Formula; Space group; System; measured; Functional; Remark; Result
rock-salt EuO; -; -; volume = 17.01 Å³/atom (diffraction); HSEsol; -; V/N 16 Å3/atom
Cs₂SO₄; Pnma; -; -; BLYP; the highest polar mode's; long-wavelength transverse optical (TO) phonon frequency 1037 cm⁻¹
RbPSe₆; Pca2₁; -; -; rev-vdW-DF2; -; enthalpy of formation -0.3 eV/atom
Y5Pb3; P63/mcm; -; formation enthalpy = -518.4 kJ/mol (high-temperature direct synthesis calorimetry); r2SCAN+rVV10, corrected for spin-orbit coupling; -; enthalpy of formation -0.8 eV/atom
rock-salt CsF; Fm-3m; -; band gap = 10.0 eV; revPBE+D3; -; calculated E_g 5.5 eV
W; Im-3m; -; volume = 15.85 Å³/atom (298 K, diffraction); PBE+D3; -; V/N 16 Å3/atom
Hg₂SO₄; P2/c; -; -; LAK; -; calculated E_g 2.2 eV
AsSeI; P2₁/c; on the r2SCAN+rVV10 structure; -; CAM-B3LYP; -; calculated E_g 4.7 eV
LiMgPO4; Pnma; -; volume = 10.05 Å³/atom (diffraction); r2SCAN0; -; V/N 10 Å3/atom
CaFe₄Sb₁₂; Im3̄; -; -; GGA-PBE; -; V/N 23 Å3/atom
Tl₂Te₃; Cc; -; volume = 32.91 Å³/atom (diffraction); RPBE; it relaxed far from the starting structure; V/N 42 Å3/atom
tetragonal Mn₂B; -; -; -; vdW-DF3-opt2; -; "μ_spin(Mn) 0.82 μB; μ_spin(B) 0.00 μB"
perovskite RbMnF₃; Pm3̄m; -; refractive index = 1.483; PBE0; of the electrons alone, at long wavelengths; "index of refraction (n) 1.50; linear birefringence 0.000"
HT-LiCoO₂; -; -; bulk modulus = 149 GPa; BEEF-vdW; -; incompressibility 145 GPa
Cs₂CdSn₃Se₈; P2₁2₁2₁; -; band gap = 2.16 eV (orthorhombic); AM05; -; calculated E_g 1.4 eV
Ba₃Bi₂TeO₉; P3̄c1; -; volume = 16.41 Å³/atom (diffraction); BEEF-vdW; -; V/N 17 Å3/atom
CoBr₂; P3̄m1; -; bulk modulus = 24.9 GPa; r2SCANh; -; incompressibility 17 GPa
trirutile NiTa₂O₆; -; -; -; RPBE; in its own antiferromagnetic order; total magnetic moment per atom 0.0 Bohr magnetons per atom
PtSe₂; P3̄m1; -; a = 3.732, c = 5.072 Å (CdI2 type); GGA-PBE; it relaxed far from the starting structure; "cell length a 3.751 angstrom; c lattice constant 6.499 angstrom"
CaTaO₂N; Pmc2₁; -; CaTaO2N (Pnma): optical gap = 2.48 eV (powder, 298 K, approximate absorption onset, UV-Vis reflectance); r2SCAN0; -; calculated smallest direct gap 3.78 eV
Pb₄(BO₃)₂(SO₄); P2₁/c; -; -; HSEsol; -; enthalpy of formation -1.7 eV/atom
Be₃Mn₄Si₃O₁₂S; P4̄3n; -; volume = 12.14 Å³/atom (diffraction); r2SCAN+rVV10; -; V/N 12 Å3/atom
orthorhombic Ag₂CrO₄; -; -; formation enthalpy = -731.74 kJ/mol (298 K); optB88-vdW; -; enthalpy of formation -1.2 eV/atom
Ag₄V₂O₇; Pbca; -; -; PBE+D3; it relaxed far from the starting structure; calculated smallest direct gap 1.30 eV